Simulation summary

Formula & Symmetry & Case & Method & Remark & Result & experiment \\
\hline
sodium aluminum germanide (NaAlGe) & F$\bar{4}$3m, #216 & - & PBEsol & - & calculated direct band gap 0.235 eV & - \\
MnFeNi & Cm & +0.75% uniaxial strain along [010] & PBE & - & a-axis length 4.322 Å; b-axis lattice constant 2.520 Å; c 6.092 Å; density 8.482 g/cm³; average nearest-neighbor distance 2.452 Å; d$_{min}$(Fe–first shell) 2.433 Å & - \\
ordered Zr$_{0.25}$Hf$_{0.75}$Si & Pmm2, #25 & - & PBE & - & volume per atom 17.9 A^3/atom & - \\
strontium tin zirconium oxide (Sr$_3$SnZr$_2$O$_9$) & Cmmm, #65 & under an applied pressure of 12 GPa & optB88-vdW & - & hole eff. mass (directional harmonic avg.) 1.170 m0 & - \\
Pb$_3$Si$_2$C & I$\bar{4}$m2, #119 & - & LDA & - & mean density of states in a window of roughly ±0.2 eV centred on E$_F$ 0.228 states/eV per atom; polycrystalline shear modulus in the Voigt-Reuss-Hill approximation 26.62 GPa; E$_{VRH}$ 69.70 GPa; stiffness matrix element C11 94.98 GPa; stiffness matrix element C12 40.50 GPa; stiffness matrix element C13 47.58 GPa & - \\
yttrium hafnium titanium oxide (Y$_2$HfTiO$_7$) & Cm, #8 & - & PBEsol & - & volume per atom 15.2 A^3/atom & - \\
rhombohedral LaAlO$_3$ & R$\bar{3}$c, #167 & +1.6% uniaxial strain parallel to [1$\bar{1}$00] & LDA & - & volume per atom 10.6 A^3/atom & unstrained LaAlO3 (R-3c): volume = 10.85 Å³/atom (diffraction) \\
aluminum nitride (AlN) & F$\bar{4}$3m, #216 & under an applied pressure of 3 GPa & r2SCAN & - & volume per atom 10.3 A^3/atom & AlN (P63mc) at ambient pressure: volume = 10.43 Å³/atom (diffraction) \\
bismuth aluminum sulfide (BiAlS$_3$) & R3c, #161 & - & PBEsol & - & calculated direct band gap 1.742 eV & - \\
calcium manganese oxide (Ca$_3$Mn$_2$O$_8$) & R$\bar{3}$m, #166 & - & PBEsol+U & - & magnetic moment 0.31 μ_B/atom & - \\
PbSnSTe & R3m, #160 & - & MACE-MPA-0 (machine-learned potential) & - & volume per atom 30.6 A^3/atom & - \\
ordered AlSb$_{0.25}$As$_{0.75}$ & P$\bar{4}$3m, #215 & - & PBEsol & - & hole eff. mass (directional harmonic avg.) 0.197 m0; polycrystalline shear modulus in the Voigt-Reuss-Hill approximation 36.05 GPa; E$_{VRH}$ 91.61 GPa; stiffness matrix element C11 99.48 GPa; stiffness matrix element C12 50.09 GPa & - \\
Sc2TaBiN4 & P-6m2 & - & PET-OMAD-S (machine-learned potential) & - & volume per atom 12.0 A^3/atom & - \\
TiPt4Te6Se4 & P3m1 & -1.2% biaxial strain in the (0001) plane & rev-vdW-DF2 & - & a-axis length 3.862 Å; c 27.34 Å; density 8.978 g/cm³; average nearest-neighbor distance 2.645 Å; d$_{min}$(Te–first shell) 2.649 Å; maximum first-shell Te–neighbour separation r$_{max}$ 2.786 Å & - \\
ordered Mg$_{0.4}$Zn$_{0.6}$Se$_{0.2}$Te$_{0.8}$ & Imm2, #44 & - & PET-MAD-S 1.6 (machine-learned potential) & - & polycrystalline shear modulus in the Voigt-Reuss-Hill approximation 19.96 GPa; E$_{VRH}$ 51.94 GPa & - \\
gallium phosphide (GaP) & - & - & PBEsol & without LO-TO splitting & highest Γ-point phonon frequency 365 1/cm & highest zone-centre phonon = 367.3 cm⁻¹ (zinc blende, 300 K, Raman scattering) \\